First-principles data

DFT (LDA) run on FeO (iron monoxide) (#225), under biaxial strain of +2.4% in the (111) plane finished: mean atomic volume = 9.3 Å3/atom; vs lab value: unstrained FeO (Fm-3m): volume 10.12 Å³/atom (298 K, diffraction)
PET-OMat-S (machine-learned potential) run on MnGa4 (Im-3m), +1.2% biaxial strain in the (001) plane finished: mean atomic volume = 17.9 Å3/atom
DFT (PBE) run on zinc-blende Si0.5Ge0.5, 6 GPa finished: mean atomic volume = 20.5 Å3/atom
r2SCAN+D3(BJ) run on GeSSe (#156) finished: mean atomic volume = 21.2 Å3/atom